{"formula": "Si6As8Se3", "sg": "P31m, #157", "xc": "r2SCAN+D4", "computed Eg^dir [eV]": 0.73}
{"formula": "ZnAlGeN3", "sg": "C2221, #20", "xc": "r²SCAN", "ΔHf [eV per atom]": -0.7}
{"formula": "Mg6SiO8", "sg": "Fm-3m", "xc": "HSE06", "computed energy gap [eV]": 6.8}
{"formula": "MgBeS2", "sg": "I-42d, #122", "xc": "GW (G0W0 from r2SCAN)", "computed energy gap [eV]": 5.1}
{"formula": "Zn2Pt3O8", "sg": "C2/m, #12", "xc": "r²SCAN", "mean atomic volume [A^3/atom]": 12}
{"formula": "CsCl-type YRh", "case": "spin-orbit: if heavy", "xc": "phonons alone in r2SCAN, at 300 K", "phonon-limited electrical resistivity at 300 K (r2SCAN, including any spin-orbit correction) [uOhm cm]": 5.93, "electron mean free path λ at 300 K (r2SCAN, with any SOC correction) [nm]": 27.1}
{"formula": "La3CrS6", "sg": "Pnnm", "case": "(001) surface", "xc": "r²SCAN", "surface energy [J/m2]": 0.8}
{"formula": "Be4B6O12Se", "sg": "I-43m, #217", "xc": "r²SCAN", "mean atomic volume [A^3/atom]": 8}
{"formula": "B22P3S4", "sg": "P-3m1, #164", "xc": "r²SCAN", "static dielectric constant ε0": 6}
{"formula": "CdCrTe2 (110)", "sg": "I-42d, #122", "xc": "r²SCAN", "surface energy [J/m2]": 0.3}
{"formula": "InGaO2", "sg": "Ima2, #46", "xc": "HSEsol", "computed Eg^dir [eV]": 1.38, "crystallographic density Dx [g/cc]": 6.30, "formation energy with respect to competing phases [meV atom⁻¹]": 191}
{"formula": "HgAu2SnS4", "sg": "C2/m", "xc": "r²SCAN", "magnetic moment [μ_B/atom]": 0.0}
{"formula": "Fe3CoAs4", "sg": "Pm, #6", "xc": "r²SCAN", "remark": "the magnetic order is undecided", "max. atomic moment [Bohr magnetons]": 2.24, "spontaneous magnetization [T]": 0.00, "spin polarization ratio at the Fermi energy (absolute value) [%]": 0.00, "energy gain of the FM state over the most stable alternative spin configuration [meV per magnetic atom]": -109}
{"formula": "germanium(II) selenide", "sg": "R-3m, #166", "xc": "HSE06", "computed Eg^dir [eV]": 0.24, "measured": "GeSe (Pnma): smallest direct gap = 1.15 eV (single crystal, room-temperature absorption)"}
{"formula": "VCr2C2", "sg": "Cmcm", "xc": "r²SCAN", "magnetic moment [μ_B/atom]": 0.0}
{"formula": "SrPt3S4", "sg": "Pm-3n, #223", "case": "temperature: 300", "xc": "Boltzmann equation in PET-MAD, on a structure that the potential relaxed and DFT didn't", "coherence fraction κC/κL at 300 K (MLIP, BTE) [%]": 19.02, "4-phonon scattering normalised by total scattering for heat-transporting modes at 300 K (phonon Boltzmann equation, MLFF) [%]": 23.2, "mean free path above which phonons carry half of the heat at 300 K (Boltzmann transport, machine-learned potential) [nm]": 4.3, "lattice thermal conductivity κa at 300 K (Boltzmann transport, ML potential) [W/m-K]": 2.16, "b-axis lattice thermal conductivity at 300 K (machine-learned interatomic potential, phonon BTE) [W/m-K]": 2.16, "phonon thermal conductivity along the c axis at 300 K from the BTE with an ML potential [W/m-K]": 2.16}
{"formula": "Cd5Se4S", "sg": "P3m1, #156", "xc": "perturbation theory (r2SCAN)", "optical dielectric constant (AMSET input)": 6.2}
{"formula": "Rb3Tl4Br7", "sg": "Cmmm, #65", "xc": "r2SCAN+rVV10", "crystallographic density Dx [g/cc]": 6.03, "formation energy with respect to competing phases [meV atom⁻¹]": 2, "E_coh [eV per atom]": 2.97}
{"formula": "TiZn2Al", "sg": "P4/mmm", "xc": "r²SCAN", "crystallographic density Dx [g/cc]": 5.79, "formation energy with respect to competing phases [meV atom⁻¹]": -13, "E_coh [eV per atom]": 3.16, "DOS at the Fermi level [per eV per atom]": 0.35}
{"formula": "SnSbP", "sg": "Pbam, #55", "xc": "r2SCAN+rVV10", "K0 [GPa]": 29}
{"formula": "MgCdInAsSe2", "sg": "P3m1, #156", "xc": "TASK", "computed TASK lowest direct band gap minus fundamental band gap [eV]": 0.00}
{"formula": "Te4S", "sg": "C2, #5", "case": "temperature: 300, bands: hse06, carriers: electrons, doping: 19", "xc": "phonons at Γ and the response to a field (r2SCAN+rVV10)", "static dielectric constant used in AMSET": 29.0, "effective polar optical phonon energy [meV]": 13}
{"formula": "GeSiO4", "sg": "Cmmm", "case": "temperature: 300", "xc": "HSE06", "lattice thermal conductivity along the c axis at 300 K (BTE, HSE06) [W/m-K]": 70.03}
{"formula": "BaAgTiNbO6", "sg": "F-43m, #216", "xc": "HSE06", "mean atomic volume [A^3/atom]": 12}
{"formula": "RaNiO3", "sg": "P63/mmc, #194", "xc": "r²SCAN", "K0 [GPa]": 95}
{"formula": "Nd3Mg2Sb3O14", "sg": "R-3m", "xc": "HSE06", "remark": "4f levels left out", "computed energy gap [eV]": 4.7}
{"formula": "α-lanthanum disulphide", "sg": "P21/c, #14", "xc": "HSE06", "computed energy gap [eV]": 1.3}
{"formula": "V2CrGa", "sg": "F-43m, #216", "xc": "r2SCAN, Reuss's bound at 300 K", "r2SCAN Reuss-averaged bulk modulus at 300 K [GPa]": 109.7}
{"formula": "LiYMgWN4", "sg": "I-4, #82", "xc": "r²SCAN", "ΔHf [eV per atom]": -1.1}
{"formula": "YRuSi3", "sg": "Cmmm, #65", "xc": "r²SCAN", "mean atomic volume [A^3/atom]": 18}
{"formula": "Na4GaVO4", "sg": "R-3m, #166", "xc": "r²SCAN", "crystallographic density Dx [g/cc]": 3.37, "formation energy with respect to competing phases [meV atom⁻¹]": 221, "E_coh [eV per atom]": 4.01, "DOS at the Fermi level [per eV per atom]": 0.20}
{"formula": "AuZn2", "sg": "Pnma, #62", "case": "wavelength: 633, thickness: 10", "xc": "r²SCAN", "minimum plasma energy over polarizations [eV]": 6.79, "ratio of the two largest principal plasma energies (smaller/larger)": 0.90, "R at 633 nm [%]": 72, "quasi-static Q_LSPR (−ε1/ε2) at 633 nm": 0.90, "lightness L*": 82, "color coordinate a*": 7}